Simulation summary

| compound | space group | system | expt. | method | remark | result |
|---|---|---|---|---|---|---|
| CsCdP | Cmcm | (111) surface | - | DFT-r2SCAN | perhaps lowered by a distortion | surface energy γ 0.22 J/m² |
| AgCd2AlO4 | I-42m | - | - | DFT-r2SCAN | - | total magnetic moment per atom 0.00 μ_B/atom |
| Ba4Lu3HO7I2 | I4mm | - | - | HSEsol | - | E_f -2.88 eV/atom |
| CsAsO3 | P21/c | neutral O vacancy defect (Vac_O), O-rich | - | r²SCAN+rVV10 | - | ΔEf 1.86 eV |
| AgAuV2O6 | Cmcm | - | - | r²SCAN+U | - | calculated minimum direct band gap 1.78 eV |
| pyrochlore Mn2Sc2O7 | - | - | - | DFT-HSE06 | - | calculated electronic band gap 2.95 eV |
| intermetallic La2CuGa3 | P6/mmm | - | - | DFT-r2SCAN | - | bulk modulus B 71 GPa |
| intermetallic IrSn2 | Fm-3m | - | volume = 21.22 Å³/atom (diffraction) | DFT-r2SCAN | - | V/N 21.5 Å³ per atom |
| Zn2OS | Pna21 | - | - | HSEsol | - | total magnetic moment per atom 0.00 μ_B/atom |
| lithium thallium barium telluride LiTlBa2Te3 | Cmce | (001)-oriented surface | - | r²SCAN+rVV10 | - | ionisation energy 4.04 eV |
| lithium iron oxide LiFeO2 | C2/m | - | - | DFT-r2SCAN | - | V/N 9.2 Å³ per atom |
| Ca5MgMn11BeP12 | P1 | - | - | DFT-r2SCAN | - | V/N 18.9 Å³ per atom |